ordered W0.5Mo0.5S0.5Te1.5 (space group P3m1, no. 156) was studied in rVV10, where its cell volume per atom equals 24.3 Å^3/atom.

Within PET-MAD-S 1.6 (machine-learned potential), Ge2CO6 (space group C2) is found to have a cell volume per atom of 11.1 Å^3/atom.

Within HSE06@PBE, a nanosheet of ordered HfS0.5Se1.5 is found to have a theoretical energy gap of 1.29 eV.

Within PET-OMat-S (machine-learned potential), Pt2RuNiGe4 (space group Pm) (at 1.5 GPa) is found to have a cell volume per atom of 15.5 Å^3/atom.

Within PBE+D3(BJ), BiSbTe3 (space group R3m) (-0.75% biaxial strain in the (0001) plane) (remark: without LO-TO splitting) is found to have a highest optical phonon frequency at Γ of 161 cm-1. Experiment gives unstrained BiSbTe3 (alloy, R-3m) a highest zone-centre phonon of 155.5 cm⁻¹ (Raman).

rutile HfO2 (space group P42/mnm, no. 136) was studied in LDA+U, where its cell volume per atom equals 12.1 Å^3/atom. Experiment gives HfO2 (P21/c) a volume of 11.53 Å³/atom (diffraction).

Within PET-OMAD-S (machine-learned potential), ScZn2 (space group I4/mmm) (remark: without LO-TO splitting) is found to have a highest optical phonon frequency at Γ of 206 cm-1.

Within PET-MAD-S 1.6 (machine-learned potential), Hf2SiN4 (space group Fd-3m, no. 227) (+3% biaxial strain in the (111) plane) is found to have a cell volume per atom of 11.9 Å^3/atom.

In4B4As3Sb5 (space group Pmm2, no. 25) was studied in PET-OMat-S (machine-learned potential), where its bulk modulus B equals 59 GPa.

Hf3SnSe2Te6 (space group P3m1, no. 156) was studied in vdW-DF2, where its mean density of states in a window of roughly ±0.4 eV centred on E_F equals 0.471 states/eV per atom.

Within DFT-LDA, InAlPAs (space group P3m1) is found to have a lowest zone-center optical phonon frequency (negative if imaginary) of 65.98 cm-1.

Within revTPSS, wurtzite CdTe (space group P63mc, no. 186) is found to have an enthalpy of formation of -0.36 eV/atom. Measurements on CdTe (F-43m) find a formation enthalpy of -99.6 kJ/mol (298 K).

Within MS2, CoPtFe6 (space group P4/mmm, no. 123) is found to have a total magnetic moment per atom of 2.34 μ_B/atom.

Within DFT (PBE), VCoSi (space group Pnma) (-0.5% biaxial strain in the (001) plane) is found to have a cell volume per atom of 12.0 Å^3/atom. Measurements on unstrained VCoSi (Pnma) find a volume of 12.23 Å³/atom (293 K, diffraction).

In3BiSe2Te4 (space group R3m, no. 160) was studied in rev-vdW-DF2, where its cell volume per atom equals 29.9 Å^3/atom.

Al2O3 (space group R-3, no. 148) (-1.5% biaxial strain in the (0001) plane) was studied in DFT (PBE), where its strain perpendicular to the (0001) plane equals 0.630 %.

Within DFT-LDA, Pb3S2Se (space group I4/mmm) (+1% biaxial strain in the (001) plane) (remark: without LO-TO splitting) is found to have a highest optical phonon frequency at Γ of 194 cm-1.

VSrP2 (space group I4/mmm, no. 139) was studied in optB88-vdW (remark: doubtful: it includes the strain energy of another functional's geometry), where its enthalpy of formation equals -0.81 eV/atom.

ordered Zr0.5Ti0.5GeS4 (space group Immm, no. 71) was studied in SCAN (remark: doubtful: it includes the strain energy of another functional's geometry), where its enthalpy of formation equals -0.79 eV/atom.

ordered In0.5GaAl0.5O3 (space group R3, no. 146) was studied in DFT (PBE), where its cell volume per atom equals 10.4 Å^3/atom.

MoNiSi (space group F-43m) was studied in DFT (PBEsol), where its lowest zone-center optical phonon frequency (negative if imaginary) equals 243.4 cm-1.

NbVCSi (space group R3m, no. 160) was studied in PET-OMAD-S (machine-learned potential), where its lowest zone-center optical phonon frequency (negative if imaginary) equals 143.3 cm-1.

ordered AgGaSe0.5S1.5 (space group P1, no. 1) (P1 order with 58% unlike pairs) was studied in DFT (PBEsol), where its crystallographic density D_x equals 5.062 g/cm³, its mean nearest-neighbor separation equals 2.335 Å, its unit-cell parameter a equals 6.745 Å, its b-axis length equals 6.801 Å and its lattice parameter c equals 7.935 Å.

MnCo (space group C2/m, no. 12) was studied in PET-OMat-S (machine-learned potential), where its cell volume per atom equals 11.5 Å^3/atom.

Within DFT (PBEsol), edgarbaileyite (Hg6Si2O7) (+1% uniaxial strain along [010]) (remark: doubtful: the k-points may have missed a band edge, or a crossing of bands) is found to have a theoretical energy gap of 1.49 eV.

AlScYN3 (space group I4mm, no. 107) (at 9 GPa) was studied in DFT (PBE), where its unit-cell parameter a equals 3.215 Å, its lattice parameter c equals 13.28 Å, its crystallographic density D_x equals 4.909 g/cm³, its mean nearest-neighbor separation equals 2.056 Å, its minimum first-shell distance around Y equals 2.258 Å and its longest center-to-vertex distance in the Y coordination polyhedron equals 2.388 Å.

Within SevenNet-0 (machine-learned potential), NiPtFe2 (space group Pmmm, no. 47) (remark: without LO-TO splitting) is found to have a highest optical phonon frequency at Γ of 256 cm-1.

Within RPBE, NiCo3Si8 (space group Cmmm, no. 65) is found to have a mean density of states in a window of roughly ±0.4 eV centred on E_F of 0.264 states/eV per atom.

Within DFT (PBEsol), Al6N3P2As (space group P3m1) (on the lattice of Ga6N3P2As) is found to have a mean density of states in a window of roughly ±0.4 eV centred on E_F of 0.069 states/eV per atom.

Within DFT (PBEsol), Mg6SSe5 (space group P3m1) is found to have a crystallographic density D_x of 3.105 g/cm³, a mean nearest-neighbor separation of 2.535 Å, a unit-cell parameter a of 4.187 Å, a lattice parameter c of 20.18 Å and an avg. NN distance at the Mg site (4 neighbors) of 2.551 Å.

Within DFT (PBEsol), Ruddlesden-Popper Sr2TiO4 (space group I4/mmm) (+0.75% biaxial strain in the (100) plane) is found to have a lowest zone-center optical phonon frequency (negative if imaginary) of 107.9 cm-1.

tetragonal InLiO2 (-3% biaxial strain in the (001) plane) was studied in HSE06@PBE, where its theoretical minimum direct band gap equals 4.151 eV.